{"formula": "PbHfO3", "sg": "R3m", "xc": "DFT (LDA)", "average volume per atom [Å3/atom]": 13.7, "experiment": "PbHfO3 (Pbam): volume = 14.12 Å³/atom (diffraction)"}
{"formula": "CrAlS3", "sg": "Cmc2_1", "xc": "DFT (LDA)", "average volume per atom [Å3/atom]": 18.0}